- ZnHgSTe (Pmm2), +4.5% shear, axes [100] and [001]: Stillinger-Weber (force field) (remark: without LO-TO splitting) highest-frequency Γ mode without LO–TO splitting 418 cm^-1
- ScIn₃O₆ (Cm): MACE-MPA-0 (machine-learned potential) arithmetic mean of the Voigt and Reuss shear moduli 37.55 GPa, VRH Young's modulus 102.9 GPa, Poisson's ratio (Voigt–Reuss–Hill average) 0.370, polycrystalline longitudinal sound velocity 5.487 km/s, vt (polycrystal) 2.494 km/s, Debye temperature (elastic) 352.9 K
- In₄B₃P₇ (Cm): PET-OMat-S+D3(BJ) (machine-learned potential) E_form 0.0 eV atom⁻¹
- MgCo6Ge3Si3 (P-6m2), at 3 GPa: GGA-PBE mean atomic volume 12 A^3/atom
- LiCdNi₂F₇ (Imma): PBE+U total magnetic moment per atom 0.0 Bohr magnetons per atom
- Ga₂SeTe₂, free-standing 2D crystal: MS2 DOS near EF (about ±0.2 eV) 0.349 states/eV per atom
- KRbSn₂O₃ (R3̄m), +0.8% isotropic strain within the (0001) plane: DFT-LDA softest optical mode frequency at q = 0 (negative if unstable) -89.68 cm^-1
- KFeZr2O6 (Amm2): r²SCAN (remark: not the ground state; doubtful: it includes the strain energy of another functional's geometry) E_form -2.7 eV atom⁻¹
- BaNbIr₆Si₄ (P6/mmm): SCAN DOS near EF (about ±0.4 eV) 0.565 states/eV per atom
- TaSiC₂ (R3m): GGA-PBE length of lattice vector a 3.210 Å, unit-cell edge length c 16.68 Å, calculated density 7.796 g cm⁻³, nearest-neighbor distance averaged over all atoms 1.969 Å
- platinum(IV) selenide (PtSe₂) (Pa3̄): r²SCAN+rVV10 DOS near EF (about ±0.4 eV) 0.596 states/eV per atom
- tetragonal perovskite rubidium tantalate (P4mm): DFT-LDA (remark: without LO-TO splitting) highest-frequency Γ mode without LO–TO splitting 515 cm^-1
- C₃Si₅ (Amm2): PET-OMAD-S (machine-learned potential) softest optical mode frequency at q = 0 (negative if unstable) 135.4 cm^-1
- L12 lanthanum tristannide (Pm3̄m): GGA-PBE mean atomic volume 28 A^3/atom; vs observed: volume 27.17 Å³/atom (diffraction)
- K₆Si₂O₇ (P2₁/c), +0.8% uniaxial deformation along [010]: r²SCAN longest Si–neighbour distance in the first coordination sphere 1.685 Å, avg. transverse strain εT -0.274 %
- tin(IV) oxide (SnO₂) (P6₃/mmc): GGA-PBEsol mean atomic volume 29 A^3/atom; vs observed: SnO2 (P42/mnm): volume 11.92 Å³/atom (diffraction)
- yttrium monoaluminate (YAlO₃) (P3m1): GGA-PBEsol calculated bandgap energy 2.8 eV
- RbLaAu4O8 (I-4), -3.6% biaxial strain in the (001) plane: HSE06@PBE calculated direct band gap 3.084 eV
- rock-salt TiC (Fm-3m): AM05 C44 172.4 GPa, Poisson's ratio (Voigt–Reuss–Hill average) 0.215, polycrystalline longitudinal sound velocity 10.21 km/s, vt (polycrystal) 6.150 km/s, Debye temperature (elastic) 943.5 K; vs observed: C44 178.8 GPa, Poisson's ratio 0.19 (face centered cubic), longitudinal speed of sound 10.09 km/s (ceramic, 96% dense, pulse-echo ultrasonic), transverse speed of sound 6.1 km/s (ceramic, 96% dense, pulse-echo ultrasonic), Debye temperature 845 K (calorimetric, per gram-atom of alloy, low-temperature heat capacity)
- L12 AuPd3 (Pm-3m): revPBE bulk elastic modulus 142 GPa
- CuZnSe₂ (R3m), +1% isotropic strain within the (0001) plane: LAK DOS near EF (about ±0.2 eV) 0.503 states/eV per atom, average Fermi velocity 4.355 10⁵ m/s
- α-CsPbI3 (Pm-3m), at 2 GPa: GGA-PBEsol length of lattice vector a 6.072 Å, calculated density 5.347 g cm⁻³, nearest-neighbor distance averaged over all atoms 3.287 Å, shortest Pb–neighbor distance in the first coordination shell 3.036 Å, longest Pb–neighbour distance in the first coordination sphere 3.036 Å, dilatation ΔV/V -8.817 %; vs observed: CsPbI3 (cubic perovskite, Pm-3m) at ambient pressure: a = 6.289 Å
- ZrTi3S8, sheet: GGA-PBE ionisation energy 6.0 eV
- Bi2S3, sheet, +2.4% biaxial strain in its plane: SevenNet-0 (machine-learned potential) strain-induced change in total energy 7.540 meV/atom, mean normal membrane stress (tension positive) 1.719 N/m
- KTlCoO₂ (C2/c): r²SCAN largest atomic spin magnetic moment 2.540 μB
- Lu₂ScMg₉ (P3̄m1): RPBE E_form 0.0 eV atom⁻¹
- HfSeTe (P3m1), +1% uniaxial deformation along [112̄0]: PBE+D3(BJ) avg. transverse strain εT -0.176 %
- Sn₂Si₆C₅Ge₃ (P3m1): GFN1-xTB (tight binding) (remark: without LO-TO splitting) highest-frequency Γ mode without LO–TO splitting 744 cm^-1
- SnGe (Imm2): GGA-PBEsol length of lattice vector a 4.318 Å, unit-cell edge length b 4.324 Å, unit-cell edge length c 30.65 Å, calculated density 5.552 g cm⁻³, nearest-neighbor distance averaged over all atoms 2.611 Å
- Hf2ZrTi2N5 (Imm2), +1% biaxial strain in the (001) plane: GGA-PBEsol mean atomic volume 11 A^3/atom
- LaYGeI2, sheet, +1.5% biaxial strain in its plane: GGA-PBE electron effective mass m* 0.28 m₀
- corundum-type dititanium trioxide (R3̄c), +1% uniaxial deformation along [0001]: GGA-PBEsol length of lattice vector a 5.028 Å, unit-cell edge length c 14.03 Å, calculated density 4.663 g cm⁻³, nearest-neighbor distance averaged over all atoms 2.002 Å, shortest O–neighbor distance in the first coordination shell 2.002 Å, longest O–neighbour distance in the first coordination sphere 2.059 Å; vs observed: unstrained Ti2O3 (corundum, R-3c): a = 5.149, c = 13.642 Å (298 K); unstrained Ti2O3 (trigonal, R-3c): density 4.6 g/cm³